Simulation summary

Formula; Space group; Case; Functional; Remark; Result; experiment
SrAg4; I4/mmm, tetragonal; -; r²SCAN; -; E_form -0.14 eV per atom; -
Zn4P6N12S; I-43m, cubic; -3% [111] uniaxial strain; GGA-PBEsol; -; electron effective mass m* 3.65 m₀; -
η-AuSn4; Ccce, orthorhombic; -; r²SCAN; -; E_form 0.02 eV per atom; AuSn4 (η, Aea2): formation enthalpy -38.7 kJ/mol (273 K)
Pd6SiC2; P-6; on the lattice of Ti6SiC2; GGA-PBEsol; -; N(E) within ~0.2 eV of E_F 0.267 states/eV per atom; -
PbSb2O6; P-31m; at 5 GPa; WC; -; volume 14.3 Å3/atom; PbSb2O6 (P-31m) at ambient pressure: volume 14.54 Å³/atom (diffraction)
NiCo2HfO6; R3, rhombohedral; +0.8% equibiaxial strain in (0001); GGA-PBEsol; doubtful; net spin moment 0.20 μB per atom; -
PdAg2Zn2; R-3m, rhombohedral; -; PET-OMat-S (machine-learned potential); -; bulk elastic modulus 101 GPa; -
Y2FeAu; P4/mmm, tetragonal; -0.75% equibiaxial strain in (001); HSE; doubtful; "N(E) within ~0.2 eV of E_F 0.469 states/eV per atom; near-E_F spin polarization 17.15 %; highest spin moment of any atom 2.701 μ_B"; -
Ti3GaC; Pm-3m, cubic; -; PET-OMat-S (machine-learned potential); -; "polycrystalline longitudinal sound velocity 7.129 km/s; shear sound speed (polycrystalline) 4.065 km/s; Debye temperature derived from elastic moduli 552.6 K"; -
TiAg; Pm-3m, cubic; using the TiCo cell parameters; r²SCAN; -; "N(E) within ~0.2 eV of E_F 1.508 states/eV per atom; avg. Fermi velocity v_F 2.959 10⁵ m/s; elastic modulus C11 298.2 GPa; elastic modulus C12 375.3 GPa; elastic modulus C44 102.7 GPa"; -
CrAl5; P-62m; -; optB88-vdW; -; net spin moment 0.18 μB per atom; -
Zr2V2SSe7; P3m1, trigonal; -; rev-vdW-DF2; -; volume 22.2 Å3/atom; -